Ag2MgSnS4 [I-42m, No. 121] by DFT-PBEsol → calculated Eg 0.42 eV
V2Ta3Nb2C7 [R3m, No. 160], +1.6% axial strain in the [0001] direction by DFT-PBEsol → density of electronic states g(E) within roughly 0.4 eV on either side of the Fermi level 0.403 states/eV per atom, energy relative to the unstrained structure 3.627 meV per atom, uniaxial normal stress (compression negative) 6.947 GPa
CaPdPO6 [P312, No. 149] by SevenNet-0 (machine-learned potential) → V/N 11.9 Å³/atom
ScNiSb [F-43m, No. 216], at the lattice parameters of LuNiSb by SevenNet-0 (machine-learned potential) → modulus of rigidity (Hill average) 26.06 GPa, Hill-averaged Young's modulus 70.17 GPa, elastic stiffness coefficient c11 111.5 GPa, elastic stiffness coefficient c12 58.51 GPa, elastic stiffness coefficient c44 25.77 GPa, Poisson's ratio (Hill) 0.346
Sr2TaNO3 [Immm], at 6 GPa by DFT-HSE06 (remark: doubtful) → electron effective mass 0.27 m₀
ScHSSe [Cmc2_1, No. 36], biaxial ε∥ = +2%, (010) plane by HSEsol → energy at which optical absorption first reaches 10 per micrometre 3.070 eV, reflectance at 589 nm 18.52 %, real part of the complex refractive index at 589 nm 2.511, imaginary refractive index (589 nm) 0.000, real part of the complex refractive index at 193 nm 1.704, imaginary refractive index (193 nm) 1.359
V2Mn3Al [Cmmm] by PET-OMat-S (machine-learned potential) (remark: without LO-TO splitting) → highest optical phonon frequency at Γ 402 1/cm
Co6Li2CdSi3 [Cmmm, No. 65] by DFT-PBEsol (remark: doubtful: the average over energy may be far from the value at the Fermi level itself, and can even change the other way) → density of electronic states g(E) within roughly 0.4 eV on either side of the Fermi level 0.695 states/eV per atom
B2 CoFe [Pm-3m], +4.5% biaxial strain in the (110) plane by EAM (force field) → V/N 12.0 Å³/atom; vs experiment: unstrained CoFe (Pm-3m): volume 11.66 Å³/atom (diffraction)
Cu4Si2TeSe5 [Cm, No. 8] by DFT-r2SCAN → mean distance between the copper site and the 4 closest atoms 2.426 Å
C6H8N10O10 [P-1, No. 2], biaxial ε∥ = -0.5%, (001) plane by HSE06+D3 → calculated Eg 3.55 eV
Li6PO5I [F-43m, No. 216], +3% (001) biaxial strain, out-of-plane dimension fixed by DFT-PBEsol (remark: doubtful) → mh* (harmonic average over directions) 3.140 m₀
chalcopyrite CuAlTe2, +0.8% axial strain in the [100] direction by DFT-HSE06 → calculated Eg 2.19 eV; vs experiment: unstrained CuAlTe2 (I-42d): band gap 2.06 eV
Ge2H12B2N2 [P21/c], at 4 GPa by r2SCAN+rVV10 → longest B–X distance (X = first-shell neighbor) 1.215 Å, ΔV/V -17.01 %
Ga8TeSe4S3 [P3m1, No. 156] by HSE06+D3 → calculated Eg 1.11 eV
NpAl3 [Pm-3m, No. 221], +4.5% axial strain along [110] at fixed cross-section by LDA (VWN) (remark: not the ground state) → calculated Eg 0.00 eV
Cs2SnBrI3 [I4mm] by DFT-HSE06 → calculated Eg 1.37 eV
Na2BaSrB2O6 [Cm, No. 8] by SCAN+rVV10 → calculated Eg 4.27 eV
Ca2IrO4 [I4/mmm, No. 139] by OFR2 → ΔHf -1.99 eV atom⁻¹
Sb2InSn [P4/mmm, No. 123], biaxial ε∥ = -2%, (001) plane by r2SCAN-L → average of the two in-plane principal stresses (tension taken as positive) -3.183 GPa
SrCaPd2In4Si2 [C2, No. 5] by DFT-PBEsol → density of electronic states g(E) within roughly 0.2 eV on either side of the Fermi level 0.285 states/eV per atom
K2HfPoO6 [Fm-3m] by DFT-PBEsol → ΔHf -2.00 eV atom⁻¹
MgSc2SnO [P4/mmm, No. 123] by DFT (LDA) (remark: doubtful: it includes the strain energy of another functional's geometry) → ΔHf -1.26 eV atom⁻¹
Sb2Te3 [R-3c, No. 167], +1% axial strain in the [1-100] direction by DFT-HSE06 → V/N 36.4 Å³/atom; vs experiment: unstrained Sb2Te3 (R-3m): volume 31.24 Å³/atom (diffraction)